Calculations on RuPtGeSi (space group Pmc21) with MACE-MPA-0 (machine-learned potential) (remark: without LO-TO splitting) yield a highest optical phonon frequency at Γ of 365 cm^-1.
With PBEsol, we obtain for Sr3NF3 (space group P21/m) (on the lattice of Ba3NF3) (remark: without LO-TO splitting) a highest optical phonon frequency at Γ of 392 cm^-1.
With SOGGA, we obtain for TaMo2 intermetallic (space group Fd-3m) (remark: without LO-TO splitting) a highest optical phonon frequency at Γ of 378 cm^-1.
With r2SCAN, we obtain for CsYHgF6 (space group P312) (+2% uniaxial strain along [0001]) (remark: without LO-TO splitting) a highest optical phonon frequency at Γ of 445 cm^-1.
Calculations on CuSnS3 (space group R-3) with LDA (remark: doubtful: it relaxed to a cell whose proportions differ from the given one's by over 8%; without LO-TO splitting) yield a highest optical phonon frequency at Γ of 340 cm^-1.
With BEEF-vdW, we obtain for LaSc2Ni (space group P4/mmm) (remark: without LO-TO splitting) a highest optical phonon frequency at Γ of 227 cm^-1.
With PET-OMat-S (machine-learned potential), we obtain for Au4Li intermetallic (space group I4/mmm) (remark: without LO-TO splitting) a highest optical phonon frequency at Γ of 375 cm^-1.
With r2SCAN+D3(BJ)-ATM, we obtain for Li2In2Se3Te (space group C2) (remark: without LO-TO splitting) a highest optical phonon frequency at Γ of 351 cm^-1.
With HSE06, we obtain for Ca6InGaO2 (calcium indium gallium oxide) (space group Fm-3m) (remark: without LO-TO splitting) a highest optical phonon frequency at Γ of 333 cm^-1.
Calculations on Nb3Ru4Cu intermetallic (space group I4/mmm) with r2SCAN (remark: without LO-TO splitting) yield a highest optical phonon frequency at Γ of 271 cm^-1.
Calculations on Ti2In (space group Cmcm) (-2.25% biaxial strain in the (001) plane) with PBEsol (remark: without LO-TO splitting) yield a highest optical phonon frequency at Γ of 299 cm^-1.
Calculations on rhombohedral bismuth selenide (space group R-3m) with HSE06+D3(BJ) (remark: without LO-TO splitting) yield a highest optical phonon frequency at Γ of 192 cm^-1. When Bi2Se3 (R-3m) is measured, the highest zone-centre phonon is 173 cm⁻¹ (Raman).